crystal & symmetry & theory & result & lab value \\
\hline
CrGeMoO$_{6}$ & P4$_{2}$nm & r2SCAN+U & ΔH$_{f}$ -2.08 eV per atom & - \\
tellurium(IV) oxide (TeO$_{2}$) & Fdd2 & HSEsol & calculated smallest direct band-gap energy E$_{g}$,dir 5.28 eV; calculated fundamental gap including spin–orbit effects 4.44 eV; crystallographic density D$_{x}$ 5.72 g/cm³; formation energy with respect to competing phases 31 meV/atom & TeO2 (alpha-TeO2 (paratellurite), P41212): smallest direct gap 3.79 eV (powder, diffuse reflectance spectroscopy); TeO2 (tetragonal 422, P41212): density 5990 kg/m³; TeO2 (α, P41212): optical gap 3.75 eV \\
Cr$_{2}$AlSi$_{3}$ & P4mm & DFT (r2SCAN) & crystallographic density D$_{x}$ 4.92 g/cm³; formation energy with respect to competing phases 43 meV/atom; cohesive energy per atom 4.31 eV per atom; DOS at the Fermi level 0.28 per eV per atom & - \\
(112) CaAu$_{2}$ surface & Imma & DFT-PBEsol & workfunction 3.87 eV & - \\
Co$_{3}$BeSi$_{4}$ & C2/m & linear response in PBEsol & electron-phonon coupling constant 0.46 & - \\
Be$_{2}$PtS$_{3}$ & P$\bar{4}$m2 & DFT (r2SCAN) & maximum directional lattice thermal conductivity at 300 K from the Boltzmann transport equation with r2SCAN 61.26 W/(m·K) & - \\
CaTiGeO$_{5}$ & C2/c & HSE06+D3 & calculated smallest direct band-gap energy E$_{g}$,dir 4.62 eV; calculated fundamental gap including spin–orbit effects 4.60 eV; crystallographic density D$_{x}$ 4.24 g/cm³; formation energy with respect to competing phases -1 meV/atom & - \\
LiGa$_{3}$SnP$_{4}$ & P3m1 & r2SCAN+rVV10 & calculated E$_{g}$ 0.91 eV & - \\